Simulation summary

With HSE06+D3(BJ), we obtain for As<sub>4</sub>Se<sub>5</sub> (P2<sub>1</sub>/m, no. 11) a V/N of 25.7 Å^3/atom. With PET-OMat-S (machine-learned potential), we obtain for GeSb<sub>2</sub>Se<sub>2</sub>Te<sub>2</sub> (R-3m, no. 166) (-1% equibiaxial strain in (10-10)) a frequency of the lowest Γ-point optical mode (negative values denote imaginary frequencies) of 17.57 cm-1. Calculations on ZnSrBaAsSb (Pm, no. 6) with LDA yield a Ba<sub>2</sub>ZnAsSb–Sr<sub>2</sub>ZnAsSb mixing energy (P21/m endmembers as reference) of 3.676 meV per atom. With HSE06, we obtain for magnesium boronitride (P6<sub>3</sub>/mmc, no. 194) (+1.5% equibiaxial strain in (0001)) a strain perpendicular to the (0001) plane of -0.700 %. Calculations on AlInScZr (I4/mmm, no. 139) with vdW-DF3-opt2 yield a heat of formation of -0.42 eV per atom. With PBEsol, we obtain for lutetium sesquisulfide (R-3, no. 148) a frequency of the lowest Γ-point optical mode (negative values denote imaginary frequencies) of 68.60 cm-1, an average electronic part of the relative permittivity of 6.359, a mean long-wavelength refractive index of 2.522 and an extraordinary minus ordinary refractive index of -0.143. With r2SCAN, we obtain for IrCaLiH<sub>6</sub> (F-43m, no. 216) a density ρ of 4.746 g/cm³, an average nearest-neighbor distance of 1.844 Å, a cell parameter a of 7.002 Å and a mean distance d<sub>avg</sub> of the 12 nearest atoms from the Li site of 2.477 Å. With HSE06, we obtain for YRb<sub>2</sub>SbTe<sub>4</sub> (P2/m, no. 10) a calculated smallest valence-to-conduction band gap at the same k-point of 1.785 eV. With BEEF-vdW, we obtain for LaGa2 (I41/amd) a V/N of 24.3 Å^3/atom. Measurements on LaGa2 (P6/mmm) find a volume of 23.71 Å³/atom (diffraction). Calculations on RhPt<sub>2</sub>Zr<sub>2</sub>Y (I4mm, no. 107) with HSE06 yield a calculated VBM–CBM gap of 0.00 eV. Calculations on Ti<sub>3</sub>TaCN (Imm2, no. 44) with PBEsol+DMFT yield a largest long-lived d-shell local moment in the paramagnetic state of 0.084 Bohr magnetons, a largest instantaneous d-electron local moment of 1.569 Bohr magnetons and a ratio of the quasiparticle effective mass to the band mass of 1.149. With PBEsol+DMFT, we obtain for CuAuS4Cl2 (C2) a largest long-lived d-shell local moment in the paramagnetic state of 0.007 Bohr magnetons and a largest instantaneous d-electron local moment of 0.455 Bohr magnetons.